At the DFT-PBEsol level, monoclinic ordered W0.5Mo0.5Pt (#6) ([001] axis strained uniaxially by +3%) shows a D(E) averaged from about 0.2 eV below to about 0.2 eV above EF of 0.762 states/eV per atom, a total energy per atom referenced to zero strain of 12.75 meV/atom and a uniaxial tensile stress (negative in compression) of 8.356 GPa. At the DFT-PBEsol level, monoclinic ordered NiGe0.25Si0.75 (#6) ((001) in-plane biaxial strain of -1.2%) shows a D(E) averaged from about 0.2 eV below to about 0.2 eV above EF of 0.290 states/eV per atom, a total energy per atom referenced to zero strain of 3.352 meV/atom and a mean biaxial stress (tension positive) of -3.495 GPa. At the DFT-PBE level, CaAl2Ge2 (P-3m1) (-0.8% uniaxial strain along [0001]) shows a D(E) averaged from about 0.2 eV below to about 0.2 eV above EF of 0.118 states/eV per atom, a total energy per atom referenced to zero strain of 0.393 meV/atom and a uniaxial tensile stress (negative in compression) of -0.672 GPa. According to RPBE, trigonal W2TaTiN4 (#156) has a D(E) averaged from about 0.2 eV below to about 0.2 eV above EF of 0.496 states/eV per atom. According to DFT-PBE, rock-salt ZrN (Fm-3m) has a D(E) averaged from about 0.2 eV below to about 0.2 eV above EF of 0.331 states/eV per atom and a Fermi velocity averaged over the Fermi surface of 10.23 10⁵ m/s. At the DFT-r2SCAN level, orthorhombic Hf4CN3 (#65) ((001) in-plane biaxial strain of -0.5%) shows a D(E) averaged from about 0.2 eV below to about 0.2 eV above EF of 0.259 states/eV per atom. According to DFT-PBEsol, orthorhombic NbTa2Si6 (#21) has a D(E) averaged from about 0.2 eV below to about 0.2 eV above EF of 0.347 states/eV per atom. According to DFT-r2SCAN, tetragonal AuO2 (#141) has a D(E) averaged from about 0.2 eV below to about 0.2 eV above EF of 0.309 states/eV per atom and a structural energy difference relative to the Fd-3m form of -62.38 meV/atom. At the MS2 level, rhombohedral Sn2Mo3Hf3 (#155) ((11-20) in-plane biaxial strain of +2.4%) shows a D(E) averaged from about 0.2 eV below to about 0.2 eV above EF of 0.977 states/eV per atom. According to DFT-PBE, CaCu5-type SrCu5 (P6/mmm) (+1.5% biaxial strain in the (0001) plane) has a D(E) averaged from about 0.2 eV below to about 0.2 eV above EF of 0.450 states/eV per atom, a total energy per atom referenced to zero strain of 2.712 meV/atom and a mean biaxial stress (tension positive) of 1.798 GPa. According to DFT-PBEsol, delta-HfN has a D(E) averaged from about 0.2 eV below to about 0.2 eV above EF of 0.298 states/eV per atom, a Fermi velocity averaged over the Fermi surface of 11.06 10⁵ m/s, an aggregate Young's modulus Y (VRH) of 433.0 GPa, an elastic stiffness coefficient c12 of 112.3 GPa and an elastic stiffness coefficient c44 of 126.3 GPa. In experiments on it, the Young's modulus is 464 GPa (NaCl type), the C12 is 119 GPa (295 K, neutron scattering) and the C44 is 150 GPa (rock salt). At the DFT-PBEsol level, hexagonal Ni2Ge (#194) (with the lattice vectors of Ni2Si) (remark: doubtful: the average over energy may be far from the value at the Fermi level itself, and can even change the other way) shows a D(E) averaged from about 0.2 eV below to about 0.2 eV above EF of 0.547 states/eV per atom. At the LAK level, trigonal Al3CuPt (#156) shows a D(E) averaged from about 0.2 eV below to about 0.2 eV above EF of 0.187 states/eV per atom. According to DFT-PBEsol, Zn2Al3 (C2/m) (-1% biaxial strain in the (100) plane) has a D(E) averaged from about 0.2 eV below to about 0.2 eV above EF of 0.355 states/eV per atom, a total energy per atom referenced to zero strain of 1.121 meV/atom and a mean biaxial stress (tension positive) of -1.192 GPa. At the DFT-PBE level, orthorhombic MoSb2 (#58) (with the lattice vectors of CrSb2) shows a D(E) averaged from about 0.2 eV below to about 0.2 eV above EF of 0.775 states/eV per atom. At the PBE+D3 level, hexagonal ZnGeN2 (#187) (with the lattice vectors of ZnSiN2) shows a D(E) averaged from about 0.2 eV below to about 0.2 eV above EF of 0.368 states/eV per atom and a Fermi velocity averaged over the Fermi surface of 3.239 10⁵ m/s. At the DFT-PBEsol level, rhombohedral Si5CGe4 (#160) (+2% strain along the [0001] axis, no transverse cell relaxation) shows a D(E) averaged from about 0.2 eV below to about 0.2 eV above EF of 0.102 states/eV per atom, a total energy per atom referenced to zero strain of 4.779 meV/atom and a uniaxial tensile stress (negative in compression) of 4.012 GPa. At the DFT-PBE level, bcc Ag (remark: doubtful) shows a D(E) averaged from about 0.2 eV below to about 0.2 eV above EF of 0.290 states/eV per atom. According to LDA+SOC, cubic TlLa3 (#221) (+1.5% biaxial strain parallel to (001), zero out-of-plane strain) has a D(E) averaged from about 0.2 eV below to about 0.2 eV above EF of 1.399 states/eV per atom. At the DFT-PBEsol level, hexagonal NiSe (#194) (with the lattice vectors of NiS) shows a D(E) averaged from about 0.2 eV below to about 0.2 eV above EF of 0.505 states/eV per atom, a Fermi velocity averaged over the Fermi surface of 4.721 10⁵ m/s, a maximum local spin moment of 0.000 Bohr magnetons, a direction-averaged Drude plasma frequency of 5.587 eV, a ħω_p,ab of 4.803 eV and a Drude plasma energy ħω_p along the c axis of 6.892 eV. According to DFT (LDA), orthorhombic Mo5Nb (#65) ((001) in-plane biaxial strain of -1%) has a D(E) averaged from about 0.2 eV below to about 0.2 eV above EF of 0.563 states/eV per atom. At the DFT-r2SCAN level, trigonal Ge5Si2C (#156) ((0001) in-plane biaxial strain of +1%) shows a D(E) averaged from about 0.2 eV below to about 0.2 eV above EF of 0.058 states/eV per atom. According to DFT-r2SCAN, CrMoO6 (P4/mmm) (at 7.5 GPa) has a D(E) averaged from about 0.2 eV below to about 0.2 eV above EF of 0.416 states/eV per atom. At the DFT-PBEsol level, beta-Ti shows a D(E) averaged from about 0.2 eV below to about 0.2 eV above EF of 2.142 states/eV per atom and a Fermi velocity averaged over the Fermi surface of 3.101 10⁵ m/s.